First-principles data

Q: What does HSE06 give for Al$_{2}$Sr$_{3}$As$_{4}$ (No. 15)?
A: The theoretical band gap is 1.8 eV.

Q: What does HSE06 give for DyBiSe3 (Pnma) (remark: 4f levels left out)?
A: The theoretical least direct gap is 2.02 eV.

Task: estimate the optB86b-vdW result for PbSe$_{3}$ (No. 11).
Answer: volume 29 Å³/atom

Task: estimate the r2SCAN result for a Ne interstitial in Ga$_{12}$CoY$_{4}$ (No. 229).
Answer: change of the cell's net moment with one Ne atom added 0.00 μB

Task: estimate the RPBE result for the (10-14) surface of Mo15Se19 (R-3c).
Answer: adsorption energy of CO by RPBE -1.16 eV

Task: estimate the r2SCAN, initial state alone result for Hf2TiN3 (I4/mmm) (element: Hf).
Answer: mean initial-state estimate of the Hf 4f7/2 binding energy 14.76 eV and range of the initial-state estimates of Hf 4f7/2 over the sites 0.00 eV

Task: estimate the r2SCAN result for Rh$_{2}$Y$_{5}$Te$_{2}$ (100) (No. 64).
Answer: surface energy 0.4 J/m2

As measured, CoZr2 (I4/mcm) has a formation enthalpy of -79.19 kJ/mol (298 K, direct synthesis calorimetry).
Task: estimate the PBEsol result for CoZr$_{2}$ (No. 140).
Answer: formation energy -0.3 eV/atom